Relaxed structures from a DFT study of interstitial P in MgAl2O4 (Fd-3m)

They can include metastable forms and reference structures, such as a clean host or a free molecule. Learned potentials proposed many of the starting structures, and made any amorphous part.

A periodic cell (Al52Mg26O104P, charge +3), relaxed in r2SCAN with forces of up to 0.13 eV/Å left:
183
Lattice="12.1271 4.0424 0 4.0424 0 12.1271 0 -12.1271 4.0424" pbc="T T T"
Mg 9.085 1.038 1.02
O 10.003 -2.167 1.879
O 1.911 -2.118 1.917
O 4.151 0.107 1.91
O 12.235 0.125 1.903
Al 2.019 -4.032 2.019
Al 6.075 0.001 2.027
Al 12.133 2.022 2.018
O 3.934 -4.144 2.136
Al 8.089 -2.001 2.051
O 6.191 -1.916 2.145
O 7.997 -0.112 2.143
O 10.228 2.139 2.139
Mg 3.046 -1.022 3.04
Mg 11.095 -0.986 2.98
Mg 7.063 -5.053 3.062
O 6.17 -8.185 3.929
O 3.939 -5.948 3.922
O 2.127 -4.152 3.927
O 10.223 -4.153 3.912
O 7.994 -1.92 3.948
O 6.186 -0.118 3.939
O 12.03 2.112 3.938
Al 6.069 -10.101 4.046
Al 8.073 -8.074 4.049
Al 10.08 -6.073 4.025
Al 2.04 -6.049 4.005
O 12.014 -5.957 3.969
Al 4.036 -4.039 4.047
Al 12.147 -4.023 3.957
Al 10.102 2.017 4.044
O 1.929 -7.952 4.107
O 12.233 -2.099 4.075
Al 6.067 -2.026 4.055
Al 8.088 -0.005 4.054
O 4.152 -10.222 4.152
O 9.984 -7.974 4.152
O 8.189 -6.163 4.162
O 5.951 -3.934 4.163
O 4.155 -2.133 4.162
O 1.948 0.098 4.199
O 10.011 0.102 4.162
O 8.197 1.904 4.163
Mg 1.067 -11.199 4.973
Mg 5.057 -7.066 5.042
Mg 5.065 0.999 5.044
Mg 9.105 -3.057 5.07
Mg 13.146 0.985 5.072
O 12.236 -3.892 5.804
O 1.878 -6.166 5.938
O 9.973 -6.184 5.946
Al 12.109 -2.009 5.925
O 5.957 -10.218 5.955
Al 4.053 -10.12 6.043
Al 2.043 -8.056 6.019
O 8.185 -7.973 5.969
O 4.129 -3.947 5.958
O 5.939 -2.146 5.962
O 8.203 0.108 5.972
O 10.011 1.899 5.959
O 3.928 -8.208 6.145
Al 10.083 -8.101 6.066
Al 8.082 -6.063 6.077
Al 6.026 -4.055 6.059
Al 4.037 -2.036 6.067
Al 2.05 -0.031 6.085
Al 10.099 0.016 6.051
O 2.04 -9.987 6.168
O 12.021 -8.146 6.187
O 6.172 -5.962 6.184
O 7.967 -4.145 6.21
O 2.128 -1.919 6.189
O 10.209 -1.899 6.207
O 12.029 -0.163 6.242
O 3.938 -0.095 6.19
Mg 11.585 -5.501 6.624
Mg 7.04 -1.006 7.047
Mg 7.073 -9.105 7.085
Mg 3.005 -5.069 7.09
O 3.935 -10.017 7.947
O 2.17 -8.207 7.958
O 10.226 -8.212 7.994
Al 4.066 -8.097 8.04
O 7.964 -5.931 8
O 6.111 -4.164 7.983
O 3.923 -1.909 7.98
O 10.235 -0.083 7.999
Al 2.057 -10.15 8.068
Al 12.144 -8.156 8.105
Al 6.037 -6.081 8.082
Al 7.941 -4.05 8.08
O 11.901 -2.132 8.082
Al 9.936 -1.872 8.1
Al 4.071 -0.032 8.112
Al 12.135 0.104 8.114
Al 14.153 2.036 8.096
O 5.931 -7.996 8.218
O 12.252 -6.298 8.233
O 4.145 -6.19 8.199
O 8.144 -2.16 8.185
O 5.981 0.09 8.216
O 14.008 0.107 8.197
O 12.238 1.946 8.201
O 10.121 -3.84 8.281
P 11.777 -3.721 8.296
Mg 9.103 -7.065 9.085
Mg 5.027 -3.014 9.105
Mg 9.086 1.047 9.122
Mg 13.978 -3.677 9.804
O 11.97 -3.988 9.936
O 4.005 -7.983 10.007
O 12.267 -8.008 10.042
O 5.924 -6.202 10.004
O 14.015 -6.035 9.999
O 8.146 -3.948 9.969
O 9.921 -2.112 10.016
O 4.17 0.087 10.031
O 12.217 0.117 9.986
O 14.029 1.913 9.993
Al 8.087 -10.099 10.106
Al 6.062 -8.098 10.119
Al 12.099 -6.18 10.098
Al 4.057 -6.007 10.117
Al 8.032 -2.002 10.132
Al 6.08 -0.01 10.111
Al 14.134 0.008 10.107
Al 12.127 2.05 10.123
O 6.16 -9.994 10.228
O 7.977 -8.187 10.211
O 10.229 -5.891 10.208
O 3.927 -4.129 10.225
Al 9.943 -4.011 10.227
O 6.172 -1.923 10.218
O 14.267 -1.867 10.234
O 7.989 -0.12 10.207
O 10.221 2.151 10.216
Mg 11.098 -9.105 11.129
Mg 7.024 -5.07 11.128
Mg 11.118 -1.013 11.115
Mg 15.142 3.023 11.125
Mg 3.151 -9.248 11.263
O 7.989 -9.983 12.016
O 6.164 -8.198 12.014
O 14.271 -8.164 12.02
O 3.931 -5.936 12.027
O 12.032 -5.868 11.95
O 10.242 -4.111 12.023
O 7.98 -1.932 12.016
O 6.219 -0.145 11.997
O 14.246 -0.084 12.03
O 12.016 2.146 12.018
Al 8.089 -8.069 12.117
Al 10.096 -6.065 12.136
Al 4.039 -4.017 12.134
O 13.995 -3.928 12.058
Al 6.064 -2.031 12.136
Al 14.151 -1.962 12.136
Al 8.11 -0.01 12.126
Al 6.103 -10.124 12.154
O 10.015 -7.943 12.22
O 8.209 -6.146 12.215
O 5.949 -3.923 12.237
O 4.154 -2.11 12.246
O 12.226 -2.145 12.249
O 10.008 0.108 12.242
O 4.225 -10.284 12.309
Al 12.105 -4.012 12.258
Mg 5.067 -7.054 13.132
Mg 13.119 -7.063 13.126
Mg 9.082 -3.006 13.179
O 8.21 -7.953 14.016
O 10.016 -6.146 14.018
O 5.98 -10.229 14.073
Al 8.091 -6.045 14.14
O 12.265 -3.948 14.065
Al 4.069 -10.144 14.179
O 3.933 -8.215 14.213
Al 10.112 -8.07 14.15
O 6.188 -5.939 14.238
O 14.267 -5.95 14.233
Al 14.165 -4.05 14.167
O 12.015 -8.17 14.256
Mg 7.11 -9.08 15.147

A periodic cell (Al52Mg26O104P, charge +3), relaxed in r2SCAN:
183
Lattice="12.1271 4.0424 0 4.0424 0 12.1271 0 -12.1271 4.0424" pbc="T T T"
Mg 8.956 1.24 0.845
O 9.956 -2.204 1.857
O 4.132 0.11 1.9
Al 2.174 -4.067 2.039
O 1.866 -2.204 1.956
Al 8.046 -2.121 1.983
Al 6.026 0.01 1.979
Al 12.143 2.11 2.048
O 4.009 -4.167 2.109
O 6.195 -1.881 2.099
Mg 10.147 -0.358 2.056
O 8.13 -0.098 2.103
O 10.236 1.971 2.148
O 12.108 -0.107 2.197
Mg 7.063 -5.091 3.014
Mg 3.032 -1.023 3.032
P 11.904 -0.435 3.821
O 6.135 -8.171 3.9
O 4.01 -5.972 3.921
O 12.012 -5.959 3.927
O 2.272 -4.156 3.939
O 10.213 -4.154 3.918
O 7.979 -1.897 3.899
O 6.167 -0.089 3.881
O 12.023 2.208 3.937
Al 8.041 -8.042 4.003
Al 10.096 -6.07 4.024
Al 12.092 -4.085 4.003
Al 4.134 -4.045 4.044
Al 6.064 -2.027 4.029
O 12.121 -1.997 4.042
O 10.279 -0.103 4.019
Al 7.982 -0.033 4.038
O 4.115 -10.218 4.144
O 1.859 -7.916 4.129
O 8.195 -6.177 4.148
Al 2.179 -6.075 4.051
O 5.999 -3.922 4.138
O 4.181 -2.128 4.13
O 1.909 0.119 4.121
O 8.277 1.822 4.111
Al 10.133 2.115 4.06
O 9.984 -8.008 4.153
Mg 1.003 -11.105 5.043
Mg 9.117 -3.009 5.042
Mg 5.019 1.014 5.027
Mg 5.088 -7.081 5.076
Mg 13.193 1.034 5.108
O 5.959 -10.219 5.932
O 8.195 -8 5.94
O 9.995 -6.164 5.936
O 1.876 -6.135 5.921
O 4.186 -3.928 5.949
O 12.208 -3.87 5.904
O 5.973 -2.111 5.932
O 8.265 0.057 5.889
O 10.037 1.841 5.91
Al 4.021 -10.098 6.048
Al 10.081 -8.033 6.04
O 2.105 -9.972 6.148
O 3.91 -8.183 6.145
O 11.978 -8.186 6.144
Al 2.009 -8.079 6.054
Al 8.084 -6.046 6.059
Al 6.093 -4.029 6.065
Al 4.062 -2.014 6.058
Al 2.027 0.003 6.053
Al 8.088 2.001 6.053
O 6.19 -5.943 6.167
O 7.994 -4.134 6.17
Al 12.133 -2.03 6.229
O 2.155 -1.9 6.181
O 10.238 -1.901 6.218
O 3.938 -0.11 6.161
Al 10.119 -0.02 6.222
O 12.02 -0.111 6.318
Mg 7.079 -9.113 7.082
Mg 3.043 -5.031 7.069
Mg 11.102 -5.027 7.06
Mg 7.086 -1.017 7.074
O 3.919 -9.986 7.943
O 2.113 -8.177 7.949
O 10.189 -8.182 7.934
O 7.974 -5.954 7.961
O 6.178 -4.154 7.968
O 3.936 -1.915 7.971
Al 2.014 -10.095 8.068
Al 4.035 -8.082 8.06
Al 12.136 -8.035 8.084
Al 6.067 -6.064 8.072
Al 8.08 -4.045 8.086
O 12.01 -1.926 8.067
O 10.192 -0.12 8.062
Al 4.047 -0.012 8.076
Al 14.16 2.03 8.09
O 5.951 -7.984 8.176
O 4.144 -6.174 8.182
O 12.227 -6.162 8.165
O 9.988 -3.933 8.205
O 8.182 -2.131 8.215
Al 10.081 -2.042 8.152
Al 12.127 0.004 8.174
O 5.962 0.091 8.196
O 14.039 0.109 8.216
O 12.24 1.913 8.207
Mg 9.078 -7.058 9.089
Mg 13.151 -3.063 9.137
Mg 5.055 -3.038 9.067
Mg 9.036 1.005 9.139
O 4.138 -7.988 9.974
O 12.231 -7.977 9.974
O 5.943 -6.182 9.987
O 14.034 -6.181 9.968
O 8.173 -3.949 10.001
O 9.965 -2.154 10.032
O 4.152 0.091 9.998
O 14.035 1.906 10.03
Al 6.058 -8.104 10.084
Al 4.043 -6.092 10.077
Al 12.12 -6.069 10.093
Al 10.093 -4.066 10.111
Al 8.059 -2.051 10.127
Al 6.044 -0.021 10.111
Al 14.135 0.009 10.094
O 12.243 0.127 10.052
Al 12.098 2.065 10.071
O 6.191 -10.033 10.175
O 7.983 -8.236 10.174
O 10.211 -5.969 10.195
O 12.008 -4.175 10.207
O 3.91 -4.147 10.206
O 14.251 -1.889 10.231
O 7.939 -0.142 10.246
O 10.18 2.141 10.183
O 6.137 -1.953 10.255
Mg 3.045 -9.138 11.096
Mg 11.127 -9.101 11.11
Mg 7.064 -5.072 11.116
Mg 11.096 -1.029 11.115
Mg 15.184 3.019 11.128
O 11.916 2.218 11.93
O 7.977 -10.032 11.98
O 6.169 -8.217 11.989
O 14.263 -8.197 12.011
O 3.922 -5.961 12.005
O 12.011 -5.985 11.99
O 10.213 -4.186 12.005
Al 4.06 -4.092 12.02
O 6.131 -0.152 12.046
Al 6.063 -10.128 12.116
Al 8.076 -8.104 12.102
Al 10.104 -6.092 12.096
Al 12.112 -4.096 12.102
Al 14.13 -2.13 12.079
Al 6.054 -2.045 12.144
O 7.94 -1.94 12.053
Al 8.052 -0.014 12.131
O 4.163 -10.237 12.228
O 9.975 -7.999 12.201
O 8.184 -6.194 12.215
O 14.032 -3.989 12.204
O 12.221 -2.172 12.207
O 14.258 -0.11 12.165
O 9.989 0.119 12.227
O 5.899 -3.991 12.312
O 4.116 -2.231 12.322
Mg 5.064 -7.076 13.14
Mg 13.143 -7.071 13.116
Mg 9.139 -3.036 13.106
O 5.954 -10.233 14.04
O 8.175 -7.989 14.013
O 10 -6.196 14.001
O 12.218 -3.983 14.015
Al 4.044 -10.126 14.131
Al 10.088 -8.089 14.113
Al 8.13 -6.092 14.117
Al 14.146 -4.07 14.131
O 3.936 -8.205 14.248
O 11.997 -8.167 14.221
O 6.205 -5.95 14.28
O 14.263 -5.967 14.253
Mg 7.047 -9.08 15.149
Al 10.042 -10.074 16.128

A periodic cell (Al24Mg12O48P, charge +5), relaxed in r2SCAN with forces of up to 0.22 eV/Å left:
85
Lattice="-8.0847 -4.0424 4.0424 -4.0424 4.0424 8.0847 -4.0424 8.0847 -4.0424" pbc="T T T"
Al -4.014 6.033 -1.9
Al -6.041 8.075 -1.881
O -5.928 6.157 -1.816
Al -2.116 2.039 0.043
Al -8.072 4.065 0.037
O -10.043 4.375 -0.017
Al -5.921 6.096 0.05
O -4.08 6.151 -0.016
O -5.933 7.964 -0.01
O -3.913 1.901 0.116
O -6.219 4.221 0.133
O -8.357 6.001 0.128
P -10.026 6.073 0.173
Mg -11.936 4.239 0.477
Mg -7.205 1.122 0.907
Mg -7.101 9.075 1.051
O -10.019 6.154 1.826
O -3.798 0.138 1.882
O -10.186 1.865 1.935
O -2.069 1.937 1.918
O -7.956 4.172 1.932
O -6.218 5.998 1.893
Al -3.959 2.05 2.048
Al -6.058 4.101 2.026
Al -10.081 -0.024 2.063
O -4.164 3.931 2.132
Al -8.057 6.069 2.112
Al -10.11 8.083 2.106
Mg -5.587 -0.234 2.225
O -8.066 -0.138 2.168
O -5.916 1.966 2.17
O -8.226 7.976 2.214
O -12.228 3.893 2.272
Mg -9.12 3.074 3.047
Mg -5.026 7.029 3.044
O -5.93 4.011 3.93
O -7.734 -1.956 3.995
O -9.906 -0.17 3.968
Al -6.049 2.194 4.031
O -4.148 2.165 3.962
Al -3.993 4.059 4.048
O -8.277 6.141 3.96
O -10.038 7.925 3.966
O -6.083 -0.296 4.118
Al -8.078 0.034 4.073
O -7.901 1.886 4.109
Al -12.084 4.054 4.125
Al -8.12 8.039 4.103
O -10.188 4.181 4.242
O -11.996 5.962 4.245
O -6.194 8.106 4.193
O -7.945 10.145 4.211
Al -10.129 6.048 4.267
Mg -11.042 0.981 5.101
Mg -7.07 5.101 5.1
Mg -11.121 9.108 5.153
O -6.158 1.821 5.835
O -7.935 0.107 5.933
Al -14.111 8.07 6.04
O -7.962 8.184 5.979
Al -8.066 2.015 6.054
Al -10.082 4.053 6.134
O -11.991 4.178 6.07
O -3.888 4.169 6.052
O -10.228 5.955 6.121
Al -12.16 6.078 6.119
O -9.948 2.155 6.189
O -8.141 3.929 6.223
O -12.267 7.984 6.244
O -14.102 6.215 6.278
O -5.856 6.157 6.266
Mg -5.116 2.901 6.92
Mg -9.011 -1.029 7.097
Mg -9.09 7.121 7.149
Al -10.025 1.993 8.024
O -8.115 2.128 7.977
O -12.38 6.277 8.029
Al -7.971 4.025 8.085
Al -14.169 5.881 8.12
O -10.163 0.137 8.233
O -11.924 1.911 8.236
O -9.937 3.894 8.178
O -5.934 4.188 8.208
Al -12.099 2.017 10.074
O -10.149 1.935 10.255

A periodic cell (Al24Mg12O48P, charge +4, atomic moments summing to 0.8 μB), relaxed in r2SCAN with forces of up to 0.31 eV/Å left:
85
Lattice="-8.0847 -4.0424 4.0424 -4.0424 4.0424 8.0847 -4.0424 8.0847 -4.0424" pbc="T T T"
Al -2.042 4.082 -2.031
Al -6.044 8.068 -1.862
Al -4.018 6.055 -1.844
O -5.903 6.196 -1.843
O -9.99 3.94 -0.069
Al -2.007 2.109 0.023
Al -7.995 4.07 0.038
O -4.122 6.21 -0.027
O -5.92 8.002 -0.032
O -3.859 1.8 0.086
O -6.116 4.168 0.14
O -7.942 5.965 0.137
Al -6.037 6.078 0.077
Mg -7.066 1.023 1.048
Mg -11.032 5.186 1.105
Mg -7.054 9.149 1.071
O -3.862 0.044 1.867
O -2.101 1.847 1.878
O -10.235 1.931 1.903
Al -4.024 1.976 2.013
Al -6.066 4.042 2.014
O -7.949 4.168 1.95
O -6.156 5.946 1.98
Al -8.074 6.111 2.013
Al -10.1 8.106 2.039
O -8.243 -0.11 2.104
O -5.925 2.133 2.143
O -12.207 3.94 2.149
O -4.145 3.904 2.094
O -8.189 8.033 2.141
O -9.965 6.24 2.173
Mg -5.029 -1.045 3.042
Mg -9.101 3.048 3.036
Mg -5.041 7.079 3.081
O -8.201 -1.892 3.937
O -10.034 -0.11 3.895
O -4.134 2.119 3.914
Al -4.013 3.993 3.893
O -8.254 6.264 3.885
O -9.997 8.033 3.95
P -8.281 11.687 3.857
Al -8.089 0.019 4.05
Al -6.07 1.929 4.01
Al -8.127 8.085 4.011
O -6.189 0.07 4.122
O -7.999 1.892 4.139
O -5.924 3.911 4.094
Al -12.1 4.07 4.143
Al -10.125 6.111 4.064
O -8.018 10.192 4.121
O -10.187 4.167 4.19
O -12.001 5.965 4.196
O -6.215 8.247 4.155
Mg -7.233 5.208 4.905
Mg -11.09 1.023 5.072
Mg -11.067 9.148 5.084
O -8.017 0.07 5.95
O -6.217 1.856 5.921
O -7.983 8.247 5.924
O -11.999 4.167 6.022
O -10.158 5.946 5.983
Al -8.128 1.929 6.068
Mg -6.003 3.693 6.135
Al -10.124 4.042 6.072
Al -12.061 6.077 6.1
Al -13.999 8.069 6.094
O -9.995 2.133 6.214
O -8.045 3.911 6.215
O -5.951 6.001 6.187
O -13.981 6.196 6.235
O -12.17 8.002 6.218
O -4.023 3.94 6.361
Mg -9.097 -1.046 7.109
Mg -9.058 7.078 7.098
O -8.224 2.119 8.004
O -10.044 3.904 7.994
O -12.164 6.21 8.016
Al -10.126 1.976 8.115
O -5.778 3.94 8.115
Al -8.245 3.993 8.125
Al -13.982 6.055 8.12
O -10.271 0.044 8.276
O -12.052 1.8 8.28
O -10.26 1.848 10.038
Al -12.115 2.109 10.132

A periodic cell (Al24Mg12O48P, charge +2, atomic moments summing to 0.7 μB), relaxed in r2SCAN:
85
Lattice="-8.0847 -4.0424 4.0424 -4.0424 4.0424 8.0847 -4.0424 8.0847 -4.0424" pbc="T T T"
O -5.902 6.185 -1.857
Al -6.063 8.093 -1.897
Al -4.004 6.031 -1.834
O -9.896 3.922 -0.075
Al -8.011 4.051 0.03
O -4.129 6.168 -0.004
O -5.941 7.98 -0.027
O -3.919 1.894 0.148
Al -2.025 2.057 0.06
O -7.941 5.955 0.132
Al -6.045 6.073 0.073
O -6.131 4.169 0.159
Mg -11.108 5.049 1.029
Mg -7.029 0.992 1.056
Mg -7.067 9.138 1.064
O -10.21 1.902 1.929
O -2.12 1.904 1.949
O -3.919 0.102 1.955
O -7.954 4.167 1.953
O -6.178 5.956 1.982
Al -8.107 6.091 1.997
O -8.224 -0.128 2.112
Al -4.037 2.017 2.057
Al -6.061 4.058 2.058
O -10.02 6.196 2.117
O -8.209 8.008 2.126
O -5.948 2.156 2.167
O -12.213 3.922 2.242
O -4.156 3.938 2.173
Mg -9.094 3.044 3.043
Mg -5.032 -1.029 3.072
Mg -5.019 7.078 3.053
P -8.384 11.457 3.753
O -8.208 -1.895 3.931
O -10.027 -0.128 3.914
O -4.15 2.137 3.95
O -8.276 6.25 3.862
O -10.012 8.008 3.929
Al -8.094 -0.005 4.044
Al -6.075 1.957 4.024
Al -3.985 4.03 4.021
Al -10.141 6.091 4.03
Al -8.12 8.074 4.018
O -6.193 0.087 4.131
O -8 1.888 4.138
O -5.958 3.938 4.088
Al -12.108 4.051 4.127
O -10.185 4.166 4.184
O -12.007 5.955 4.197
O -6.183 8.19 4.167
O -7.942 9.978 4.195
Mg -7.233 5.229 4.905
Mg -11.083 0.992 5.11
Mg -11.074 9.138 5.071
O -8.007 0.087 5.946
O -6.222 1.873 5.915
O -3.9 4.14 5.955
O -11.979 4.169 6.007
O -10.157 5.957 5.96
O -7.972 8.19 5.956
Al -6.076 0.009 6.062
Al -8.114 1.956 6.064
Al -10.08 4.058 6.076
Al -12.065 6.073 6.093
Al -14.035 8.093 6.075
Al -6.071 8.07 6.068
O -9.97 2.156 6.19
Mg -5.962 3.732 6.177
O -8.051 3.938 6.18
O -5.958 6.026 6.181
O -13.995 6.185 6.237
O -12.165 7.979 6.197
Mg -9.066 -1.029 7.106
Mg -9.086 7.078 7.118
O -8.188 2.137 7.989
O -9.966 3.938 7.982
O -12.142 6.168 8.009
Al -10.081 2.018 8.102
Al -13.973 6.03 8.135
O -10.183 0.102 8.219
O -11.99 1.894 8.22
Al -8.118 4.03 8.153
O -6.184 4.141 8.238
O -10.189 1.904 10.018
Al -12.079 2.056 10.114

A periodic cell (Al52Mg26O104P, charge -3), relaxed in r2SCAN:
183
Lattice="12.1271 4.0424 0 4.0424 0 12.1271 0 -12.1271 4.0424" pbc="T T T"
Mg 9.082 0.991 0.93
O 1.906 -2.111 1.901
O 10.021 -2.127 1.882
O 12.245 0.128 1.883
Al 12.099 2.047 1.93
Al 2.038 -4.035 1.985
Al 8.116 -1.995 1.995
O 4.153 0.123 2
O 10.205 2.099 2.005
O 3.944 -4.137 2.129
O 6.214 -1.872 2.11
O 7.987 -0.078 2.122
Al 6.07 0.039 2.066
Mg 7.131 -5.061 2.973
Mg 11.094 -1.003 2.974
Mg 2.985 -1.027 3.133
O 11.937 2.17 3.811
O 6.153 -8.148 3.932
O 3.944 -5.945 3.917
O 12.037 -5.872 3.949
O 2.139 -4.17 3.856
O 10.222 -4.116 3.914
O 8.021 -1.881 3.878
O 6.19 -0.087 3.948
Al 8.08 -8.064 3.979
Al 2.034 -6.037 4.029
Al 10.124 -6.047 3.993
Al 12.13 -3.99 4.03
Al 6.127 -2.034 3.991
Al 8.089 0.018 4.042
Al 10.073 2.045 3.967
Al 6.027 -10.052 4.1
O 10.008 -7.971 4.051
O 8.223 -6.159 4.11
Al 4.082 -4.024 4.052
O 6.037 -3.946 4.079
O 4.266 -2.126 4.12
O 12.233 -2.072 4.129
O 10.003 0.123 4.125
O 8.187 1.911 4.132
O 4.152 -10.188 4.225
O 1.922 -7.924 4.154
Mg 12.823 0.775 4.782
Mg 1.022 -11.077 5.018
Mg 9.062 -3.033 5.015
Mg 5.06 -7.023 5.072
Mg 5.068 1.065 5.074
O 6.138 -2.157 5.841
Al 10.088 -8.119 5.918
O 8.189 -7.98 5.853
O 10.017 -6.178 5.885
O 1.903 -6.128 5.936
O 4.362 -4.042 5.913
O 12.232 -3.888 5.919
O 10.013 1.924 5.921
O 5.943 -10.176 6.007
Al 6.172 -4.089 6.011
O 8.172 0.123 5.952
Al 4.027 -10.084 6.112
O 12 -8.173 6.077
Al 2.026 -8.023 6.063
Al 8.139 -6.096 6.058
Al 4.296 -2.019 6.146
Al 12.081 -2.019 6.067
O 10.141 -1.935 6.143
Al 10.057 0 6.074
O 2.13 -9.945 6.161
O 3.939 -8.164 6.176
O 6.262 -5.994 6.165
O 8.038 -4.194 6.166
O 11.903 -0.178 6.178
P 2.109 -2.27 6.26
O 3.922 0.068 6.295
Mg 11.063 -4.977 7.004
Mg 2.988 -4.876 7.036
Mg 7.121 -9.045 7.064
Mg 7.012 -1.011 7.132
O 10.07 -8.227 7.733
O 11.892 -1.992 7.949
O 4.642 -1.761 7.907
O 3.899 -9.962 8.001
O 2.133 -8.134 7.965
Al 12.008 -8.006 7.963
O 8.048 -6 7.985
O 6.239 -4.196 7.962
O 10.136 -0.156 7.97
Al 1.954 -10.036 8.065
Al 4.038 -8.036 8.082
Al 6.104 -6.07 8.069
O 12.224 -6.039 8.07
Al 8.1 -4.078 8.106
Al 10.038 -2.032 8.057
Al 12.075 -0.07 8.126
O 1.806 -11.949 8.187
O 5.963 -7.966 8.182
O 4.17 -6.14 8.167
O 9.959 -3.926 8.2
O 8.157 -2.138 8.207
Al 4.251 -0.007 8.229
O 13.857 -0.308 8.35
O 6.145 0.279 8.28
O 11.978 1.788 8.346
Al 13.71 2.497 8.291
O 14.766 3.769 8.941
Mg 9.325 -7.121 9.124
Mg 5.184 -3.056 9.142
Mg 13.138 -2.942 9.069
Mg 9.12 1.046 9.077
O 11.525 -7.729 9.645
O 4.177 -7.969 9.992
O 5.971 -6.157 9.979
O 13.945 -6.141 9.971
O 8.163 -3.891 10.013
O 9.961 -2.114 9.997
Al 2.039 -12.086 10.073
Al 8.128 -10.07 10.101
Al 6.109 -8.057 10.085
Al 4.056 -6.05 10.084
Al 12.029 -6.021 10.072
Al 10.084 -3.973 10.131
Al 8.09 -1.998 10.128
Al 14.08 -0.074 10.101
O 12.107 0.016 10.103
O 13.874 1.772 10.067
O 6.217 -9.949 10.218
O 8.024 -8.151 10.181
O 3.937 -4.143 10.186
O 12.003 -4.085 10.199
Al 6.228 0.122 10.186
O 4.465 0.256 10.241
Al 11.992 1.894 10.198
O 10.115 -5.783 10.271
O 14.299 -1.989 10.285
O 6.239 -1.853 10.268
O 8.068 -0.068 10.282
O 10.127 2.15 10.296
Mg 15.151 3.107 10.844
Mg 3.051 -9.131 11.101
Mg 11.253 -9.001 11.069
Mg 7.094 -5.053 11.111
Mg 11.025 -1.066 11.204
O 13.013 -8.145 11.475
O 8.046 -9.92 12.001
O 6.231 -8.13 11.986
O 3.989 -5.931 12.013
O 11.986 -5.843 12.034
O 14.278 -0.145 12.014
Al 8.147 -8.034 12.098
Al 10.117 -5.993 12.14
Al 4.049 -4.014 12.081
O 10.221 -4.047 12.051
Al 12.139 -4.006 12.111
Al 6.08 -1.972 12.132
Al 14.197 -2.042 12.124
O 8.013 -1.887 12.057
O 6.279 -0.068 12.104
O 11.95 2.139 12.053
Al 6.144 -10.012 12.162
O 10.017 -7.925 12.226
O 5.971 -3.905 12.216
O 14.073 -3.941 12.234
O 4.155 -2.1 12.158
O 12.269 -2.115 12.241
Al 8.123 0.011 12.21
O 4.232 -10.159 12.299
O 8.208 -6.127 12.251
O 9.993 0.143 12.311
Mg 5.087 -7.067 13.119
Mg 13.191 -7.069 13.068
Mg 9.097 -2.999 13.186
O 8.222 -7.929 14.027
O 10.004 -6.141 14.035
O 12.27 -3.896 14.031
O 6.08 -10.051 14.069
Al 10.122 -8.063 14.123
Al 8.102 -6.041 14.146
Al 14.171 -4.037 14.131
Al 4.135 -10.053 14.183
O 12 -8.212 14.247
O 6.193 -5.95 14.229
O 14.295 -5.908 14.245
O 3.959 -8.139 14.265
Mg 7.164 -9.004 15.219
